| formula | space group | functional | formation energy per atom [eV per atom] | expt. |
|---|---|---|---|---|
| La2BiAs (lanthanum bismuth arsenide) | R-3m, no. 166 | r²SCAN | -1.55 | - |
| SrCeN2 (strontium cerium nitride) | Pmmn, no. 59 | r²SCAN | -1.38 | - |
| BF8Nb | Cmcm, no. 63 | r²SCAN | -3.16 | - |
| Zn2TcO4 (zinc technetium oxide) | Imm2, no. 44 | r²SCAN | -1.63 | - |
| Rb2AgNbSe4 (rubidium silver niobium selenide) | Fddd, no. 70 | r2SCAN+rVV10 | -1.08 | - |
| ThSiO4 (thorium(IV) silicate) | I4_1/amd, no. 141 | r²SCAN | -3.63 | formation enthalpy = -2144 kJ/mol (powder, 298 K, oxide melt solution calorimetry) |
| intermetallic NbBi2 | I4/mcm, no. 140 | r²SCAN | 0.09 | - |
| intermetallic Cs8LaFe | P-3m1, no. 164 | r²SCAN | 0.16 | - |